{"compound": "rock-salt AgCl", "space_group": "Fm-3m", "system": "+1.5% biaxial strain in the (110) plane", "method": "GFN1-xTB (tight binding)", "volume [Å³ per atom]": 21.9, "lab value": "unstrained AgCl (Fm-3m): volume = 21.33 Å³/atom (diffraction)"}
{"compound": "PbBF4I", "space_group": "F-43m", "method": "DFT (PBE)", "volume [Å³ per atom]": 17.9}
{"compound": "Ge7C", "space_group": "P-43m", "method": "DFT (PBE)", "volume [Å³ per atom]": 20.6}
{"compound": "InGaO3", "space_group": "Cm", "method": "DFT (PBEsol)", "volume [Å³ per atom]": 11.9, "lab value": "InGaO3 (P63/mmc): volume = 11.42 Å³/atom (diffraction)"}